tetragonal Fr2 Li1 Na1 Te2 (P-4m2)
functional: HSE06 hybrid DFT
electron effective mass m*: 0.21 m₀

rhombohedral Cd3 Mg2 S3 Te2 (R3m)
functional: SCAN0
calculated min. direct gap: 1.855 eV

HfRuGe (P-62m)
functional: HSE06 hybrid DFT
remark: doubtful: it includes the strain energy of another functional's geometry
formation energy: -0.90 eV atom⁻¹

413 MAX phase Ti4AlN3
functional: r2SCAN+D3(BJ)
formation energy: -1.70 eV atom⁻¹

orthorhombic C1 Cl1 N1 (Pmmn)
functional: DFT-LDA
remark: without LO-TO splitting
ω_max(Γ): 2244 cm-1
experimental value: highest zone-centre phonon 2210 cm⁻¹ (polycrystal, 78 K, Raman)

ilmenite-type ZnSiO3, +3.6% uniaxial strain along [0001]
functional: r2SCAN meta-GGA
V/N: 9.2 Å^3/atom
experimental value: unstrained ZnSiO3 (C2/c): volume 11.05 Å³/atom (diffraction)

tetragonal Co1 Sc3 Zn2 (P4/mmm)
functional: PBEsol+DMFT
maximum long-time d-shell magnetic moment in the paramagnetic phase: 0.340 Bohr magnetons
maximum equal-time d-shell moment: 1.470 Bohr magnetons
quasiparticle mass enhancement 1/Z: 1.251

tetragonal O8 Si2 Sn1 Zr1 (I-4), +1.5% biaxial strain in the (001) plane
functional: mBJ
electron effective mass m*: 0.62 m₀

ZrPo (P63/mmc), +1.5% uniaxial strain along [1-100], other dimensions held
functional: r2SCAN meta-GGA
average nearest-neighbor distance ⟨d_NN⟩: 3.030 Å
shortest Zr nearest-neighbour distance: 3.030 Å
distance from zirconium to the furthest atom in its first coordination sphere: 3.035 Å

orthorhombic As1 B4 Bi1 Sb2 (Amm2)
functional: DFT-LDA
50th-percentile optical transition energy: 4.506 eV

hexagonal Co3 Pd1 (P-6m2)
functional: r2SCAN meta-GGA
total magnetic moment per atom: 1.45 μB per atom

TaNbB4 (P6/mmm)
functional: r2SCAN meta-GGA
V/N: 9.2 Å^3/atom

orthorhombic Al7 Cu2 Pt5 (Cmmm)
functional: BEEF-vdW
V/N: 14.5 Å^3/atom

trigonal Al1 F6 Ni1 Tl1 (P312), +2.4% biaxial strain in the (0001) plane
functional: GW (G0W0 from r2SCAN)
remark: doubtful: the step to a band edge, which was taken from another method's bands, may not hold here
calculated band gap: 7.80 eV

rhombohedral Au1 Sc1 Te2 (R-3m)
functional: DFT (PBEsol)
remark: doubtful: the cell is unstable against strain in DFT
elastic stiffness constant C11: 100.4 GPa
elastic stiffness constant C12: 49.14 GPa
elastic stiffness constant C13: 62.90 GPa
elastic stiffness constant C33: 92.55 GPa
elastic stiffness constant C44: -16.35 GPa

Ag3Sn5 (Cm)
functional: rVV10
remark: doubtful: it includes the strain energy of another functional's geometry
formation energy: 0.08 eV atom⁻¹

orthorhombic In1 Pd2 Pt6 (Imm2), +2.25% biaxial strain in the (100) plane
functional: r2SCAN meta-GGA
a: 3.804 Å
unit-cell edge length b: 8.622 Å
lattice parameter c: 8.633 Å
mass per unit volume: 17.57 g cm⁻³
average nearest-neighbor distance ⟨d_NN⟩: 2.772 Å
shortest In nearest-neighbour distance: 2.774 Å

Ba2Au3Pb4As (P-4m2)
functional: HSE06 hybrid DFT
formation energy: -0.46 eV atom⁻¹

tetragonal Nb2 Sn1 (I4/mmm)
functional: DFT (PBEsol)
lowest q = 0 optical phonon frequency ν_opt (minus sign if imaginary): 166.2 cm-1

tetragonal In3 N7 Sc4 (I4/mmm), at 6 GPa
functional: mBEEF
strong-absorption edge at α = 10 × 10⁴ cm⁻¹: 3.105 eV
reflectance at 589 nm: 27.22 %
refractive index n (λ = 589 nm): 3.170
k at 589 nm: 0.185
refractive index n (λ = 193 nm): 2.323
k at 193 nm: 1.659

TiWAl10 (P312), +1.5% biaxial strain in the (0001) plane, other dimensions held
functional: rVV10
calculated band gap: 0.00 eV

tetragonal Al2 Fe3 Ti1 (P4/mmm)
functional: MS2
electronic density of states near the Fermi level (within about 0.2 eV): 0.415 states/eV per atom
spin polarisation near the Fermi level: -53.97 %
maximum local spin moment: 1.292 Bohr magnetons

tetragonal Ag4 In3 (I4/mmm), at 5 GPa
functional: DFT (PBEsol)
V/N: 18.4 Å^3/atom

NaC9H7O7 (P-1), -0.5% uniaxial strain along [001]
functional: DFT (PBEsol)
remark: without LO-TO splitting
ω_max(Γ): 3357 cm-1